Calculated properties

| Compound | Space group | System | Functional | Remark | Result | experiment |
|---|---|---|---|---|---|---|
| Ti2CoCu | P4/mmm | - | optB86b-vdW | - | magnetic moment 0.00 μB per atom | - |
| Zn7S6Se | Imm2 | -0.5% biaxial strain in the (001) plane | DFT-r2SCAN | - | longest distance from Zn to its first shell of neighbours 2.435 Å; strain normal to the (001) plane 0.580 % | - |
| hexagonal Sc3Mn3Sn2 | P-6m2, #187 | - | DFT-PBE | - | volume 19.0 Å³ per atom | - |
| HfZrSe4 | - | nanosheet | DFT (LDA) | doubtful: the gap is so narrow that the bands may be inverted | hole mass (harmonic mean over directions) 0.156 m_e | - |
| InBi | Pmmn | - | PBE+rVV10L | - | volume 30.0 Å³ per atom | InBi (P4/nmm): volume 29.88 Å³/atom (diffraction) |
| rhombohedral FeNiTi2O6 | R3, #146 | (0001) plane strained biaxially by -2% | SevenNet-0 (machine-learned potential) | - | volume 10.4 Å³ per atom | - |
| MgPbBi2 | P4/mmm | -2.4% biaxial strain in the (001) plane | DFT-PBEsol | - | density of states within about 0.2 eV of the Fermi level 0.524 states/eV per atom; mean Fermi velocity 9.455 10⁵ m/s; mean in-plane stress, positive in tension -1.286 GPa | - |
| hexagonal Sb2GaP3 | P-6m2, #187 | - | r²SCAN+rVV10 | - | volume 24.7 Å³ per atom | - |